Within DFT-r2SCAN, TbCo2B2 [No. 139] is found to have an average volume per atom of 11.8 Å³ per atom.
V2Ga5 [No. 127] was studied in DFT-r2SCAN, where its average volume per atom equals 15.4 Å³ per atom. In the lab, it shows a volume of 15.47 Å³/atom (diffraction).
Within DFT-r2SCAN, MgScO(BO3) [Pmc21] is found to have an average volume per atom of 10.2 Å³ per atom.
YUC2 [No. 166] was studied in DFT-r2SCAN, where its average volume per atom equals 16.1 Å³ per atom.
Within DFT-r2SCAN, Na2PtF6 [P42/mnm] is found to have an average volume per atom of 13.9 Å³ per atom.
MgAg7In4 [No. 2] was studied in DFT-r2SCAN, where its average volume per atom equals 20.1 Å³ per atom.
Within DFT-r2SCAN, CaPdAu5 [No. 119] is found to have an average volume per atom of 19.0 Å³ per atom.
Within DFT-r2SCAN, neodymium(III) tungstate (Nd2W3O12) [No. 15] is found to have an average volume per atom of 14.6 Å³ per atom. When it is measured, the volume is 14.36 Å³/atom (293 K, diffraction).